Calculated properties

## RuMnLiBr6 (P-31c, #163)
r2SCAN+U+rVV10 results
volume: 24.0 Å³ per atom

## Bi3Cd4Li (R-3m, #166)
r²SCAN results
volume: 29.2 Å³ per atom

## Co3Rb4O8 (P-4, #81)
r2SCAN+U results
volume: 17.5 Å³ per atom

## V2AlBO8 (C2, #5)
r²SCAN results
volume: 15.6 Å³ per atom

## Ba2BO3Br (P-3m1, #164)
r²SCAN results
volume: 21.0 Å³ per atom

## epsilon-NbN (P63/mmc, #194)
r²SCAN results
volume: 10.9 Å³ per atom
experimental value: NbN (Fm-3m): volume 10.50 Å³/atom (diffraction)

## NbNiGa (F-43m)
GGA-PBE results
volume: 15.9 Å³ per atom

## kieserite (MgSO4·H2O)
HSE results
volume: 10.1 Å³ per atom
experimental value: volume 9.89 Å³/atom (diffraction)

## Pd7GdB2 (Fm-3m, #225)
r²SCAN results
volume: 14.9 Å³ per atom

## CuBr (P63/mmc, #194)
HSE06+D3 results
volume: 22.5 Å³ per atom
experimental value: CuBr (F-43m): volume 23.03 Å³/atom (diffraction)

## Fe2Mn3F12 (P622, #177)
r2SCAN+U results
volume: 18.2 Å³ per atom

## Hg4O2BrF (C2, #5)
r2SCAN+D4 results
volume: 23.1 Å³ per atom